Task: estimate the r²SCAN result for tetragonal PdCd8Zn7Si16P32 (I-4, tetragonal).
Answer: net magnetic moment μ 0.00 Bohr magnetons per atom

Q: What does r²SCAN give for orthorhombic La3AuO(001) (Pnma, orthorhombic)?
A: The electron work function is 2.39 eV.

Measurements on Rb2ZrCl6 (Fm-3m) find a density of 2.94 g/cm³ (298 K).
Task: estimate the r2SCAN+rVV10 result for vacancy-ordered double perovskite Rb2ZrCl6 (Fm-3m).
Answer: theoretical density 3.10 g cm⁻³, ΔE vs. competing phases -133 meV atom⁻¹ and energy of cohesion 4.07 eV/atom

Q: What does r2SCAN+rVV10 give for AgGa5Se8 (P-42m)?
A: The bulk modulus B is 43 GPa.

Q: What does r²SCAN give for PrRh2Sn4 (Pnma)?
A: The volume is 21.6 Å3/atom.

Task: estimate the an estimate of Ce³⁺'s light (PBEsol ΔSCF and a learned potential's force constants, scaled to measurement) result for Gd3Sc5O12 (Ia-3d).
Answer: estimated Ce³⁺ 5d→4f emission energy 2.72 eV

Q: What does r²SCAN give for Pr2Co15Al2 (R-3m)?
A: The bulk modulus B is 143 GPa.

Task: estimate the r2SCAN+rVV10 result for tetragonal SrNi2As2(001) (I4/mmm, tetragonal) (no spin).
Answer: γ_surf 1.05 J/m2

Q: What does GGA-PBEsol give for orthorhombic NaLi6Au5 (Immm, orthorhombic) (compare: mixture)?
A: The V_PBEsol is 15.20 Å3/atom and the E_form at the PBEsol level is -0.429 eV/atom.

Q: What does r²SCAN give for WFeP (Pnma) (remark: the magnetic order is undecided)?
A: The maximum local moment m_max is 0.17 μ_B, the magnetisation μ0M is 0.00 T, the magnitude of the spin polarisation of the Fermi-level density of states is 0.00 % and the energy by which FM order is favored over the best competing order is -3 meV per magnetic atom.

Q: What does r²SCAN give for Ba24CuMo7O48 (P1)?
A: The volume is 16.1 Å3/atom.

Q: What does r²SCAN give for the (10-1) surface of Pd4AuB (C2/m)?
A: The r2SCAN E_ads(H2S, molecular) is -0.89 eV.